First-principles data

Formula & Space group & Case & Functional & Remark & Result & experiment \\
\hline
H$_{6}$Cu$_{3}$ZnO$_{6}$Cl$_{2}$ & P-3m1, no. 164 & neutral V$_{\mathrm{O}}$ defect, 36-atom cell, chemical potentials of the pure elements & hybrid DFT (HSE06) & doubtful: it includes the strain energy of another functional's geometry & energy of formation 4.09 eV & - \\
(100)-oriented AgNbHf surface & P4/nmm, no. 129 & 8.5 Å thick film & hybrid DFT (HSE06) & - & electron work function 3.62 eV & - \\
HgS & P4$_{2}$/mnm, no. 136 & - & hybrid DFT (HSE06) & - & calculated bandgap 0.52 eV & HgS (trigonal): band gap = 2.0 eV (approximate value) \\
Hf3TaNi2 & Fmm2 & (110) surface, 6.6 Å film & DFT (r2SCAN) & - & calculated bandgap 0.00 eV & - \\
Sc$_{8}$C$_{3}$O & R-3m, no. 166 & neutral V$_{\mathrm{Sc}}$ defect (next to 2 C and 1 O), 48-atom cell, chemical potentials of the pure elements & SOGGA & doubtful: it includes the strain energy of another functional's geometry & energy of formation 3.55 eV & - \\
PbTe & - & (11-20) film, about 11 Å thick & hybrid DFT (HSE06) & - & calculated smallest valence-to-conduction band gap at the same k-point 0.172 eV & - \\
GaNi$_{2}$Ti & P4/mmm, no. 123 & - & DFT (r2SCAN) & - & volume per atom 12.7 Å³/atom & GaNi2Ti (Fm-3m): volume = 12.71 Å³/atom (diffraction) \\
FePdNi6 & P-6m2 & neutral Ni vacancy (site 2 of 2), 24-atom cell, from the pure elements & DFT (r2SCAN) & doubtful: it includes the strain energy of another functional's geometry & energy of formation 1.25 eV & - \\
Zr4NiS8 & C2/m & (100) surface, 8.4 Å film & hybrid DFT (HSE06) & - & electron work function 3.96 eV & - \\
(101)-oriented BiIn surface & P4/nmm, no. 129 & 13.8 Å thick film & DFT (PBEsol) & - & surface energy γ 0.39 J m-2 & - \\
SnVS$_{2}$Se$_{2}$ & P-3m1, no. 164 & Cr$_{\mathrm{V}}$ defect, 1 out of 4 & r2SCAN+rVV10 & - & substitution energy 0.55 eV & - \\
AlSc$_{4}$YN$_{6}$ & Pmmm, no. 47 & Pb$_{\mathrm{Sc}}$ defect (site 1 of 2), 1 out of 8 & hybrid DFT (HSE06) & - & calculated largest eigenvalue gap in the neighborhood of the Fermi level 0.429 eV; calculated ε(lowest unoccupied) − ε(highest occupied) 0.000 eV & - \\